Calculated properties

Within GGA-PBEsol, CrCoCuCd [P4/nmm] is found to have a density of states within about 0.2 eV of the Fermi energy of 1.249 states/eV per atom, a DOS spin polarization near EF of 58.97 % and a largest atomic spin magnetic moment of 2.393 Bohr magnetons.
HfZrSTeSe2 [Pm] ((100) in-plane biaxial strain of -1.5%) was studied in HSE06+D3(BJ) (remark: doubtful), where its calculated lowest direct band-gap energy E_dir equals 0.539 eV.
Within HSE06+D3(BJ), Hf2NbSnS8 [P2/m] ([001] axis strained uniaxially by -1%) is found to have a density of states within about 0.4 eV of the Fermi energy of 0.181 states/eV per atom, a strain energy per atom of 0.813 meV per atom and a stress along the uniaxial loading direction (positive for tension) of -1.393 GPa.
Within r2SCAN+rVV10, Y2Zn2Pb [P4/mbm] is found to have a ΔEf of -0.53 eV atom⁻¹.
Within PET-OMAD-S (machine-learned potential), Co6SiGe3 [Cm] ([001] axis strained uniaxially by -3.6%) is found to have a strain energy per atom of 12.60 meV per atom and a stress along the uniaxial loading direction (positive for tension) of -9.336 GPa.
Ru2Mn [P-3m1] was studied in GGA-PBEsol (remark: not the ground state), where its ρ equals 10.91 g/cc, its mean NN distance equals 2.494 Å, its unit-cell parameter a equals 4.150 Å, its lattice parameter c equals 2.622 Å and its mean bond length between the Ru site and its 8 nearest neighbours equals 2.602 Å.
Within r²SCAN, Cd3SnSi2O8 [C2/m] (fixed Mg3SnSi2O8 cell) is found to have a photon energy at which the absorption coefficient reaches 10 μm⁻¹ of 2.124 eV, a R at 589 nm of 20.35 %, a real refractive index (589 nm) of 2.562, a k (589 nm) of 0.421, a real refractive index (193 nm) of 2.011 and a k (193 nm) of 0.511.
B-Ta2O5 ((001) in-plane biaxial strain of +1%) was studied in MACE-MPA-0+D3(BJ) (machine-learned potential), where its volume equals 12.2 A^3/atom. In experiments on unstrained Ta2O5 (Pmmm), the volume is 12.73 Å³/atom (diffraction).
Within r²SCAN, La6IrO12 [R-3] is found to have a largest atomic spin magnetic moment of 1.653 Bohr magnetons.
Within PET-MAD-S 1.6 (machine-learned potential), Y5InN6 [P2/m] is found to have a Voigt–Reuss–Hill shear modulus of 102.0 GPa, a Hill-averaged Young's modulus of 251.2 GPa, a Voigt-Reuss-Hill Poisson ratio ν_VRH of 0.232, a longitudinal wave velocity of the polycrystalline aggregate of 6.870 km/s, a polycrystalline transverse sound velocity of 4.059 km/s and a Debye temperature derived from elastic moduli of 550.5 K.
Within GGA-PBEsol, beta-quartz SiO2 ([0001] axis strained uniaxially by -2.4%) is found to have a volume of 13.7 A^3/atom. In the lab, unstrained SiO2 (P6222) shows a volume of 13.23 Å³/atom (diffraction).
Nb2CrMn3Ir6 [C2/m] was studied in GGA-PBEsol (remark: doubtful), where its calculated energy gap equals 0.00 eV.
Within HSE06, Mo4Cu3 [Fmmm] (on the lattice of Mo4Ag3) is found to have a density of states within about 0.2 eV of the Fermi energy of 0.662 states/eV per atom.
LaSn [Cmcm] ([100], [010] shear strain component = +1.5%) was studied in r2SCAN+SOC, where its calculated energy gap equals 0.00 eV.
ZnSiP2 [Pna21] (+0.75% uniaxial strain along [100]) was studied in r2SCANh, where its photon energy at which the absorption coefficient reaches 10 μm⁻¹ equals 3.438 eV, its R at 589 nm equals 27.56 %, its real refractive index (589 nm) equals 3.211, its k (589 nm) equals 0.000, its real refractive index (193 nm) equals 2.195 and its k (193 nm) equals 2.878. As measured, unstrained ZnSiP2 (I-42d) has a refractive index of 3.31 (at 600 nm, in the basal plane, 300 K).
Co4CuIn [F-43m] was studied in LDA, where its density of states within about 0.2 eV of the Fermi energy equals 1.669 states/eV per atom, its DOS spin polarization near EF equals -56.69 % and its largest atomic spin magnetic moment equals 1.053 Bohr magnetons.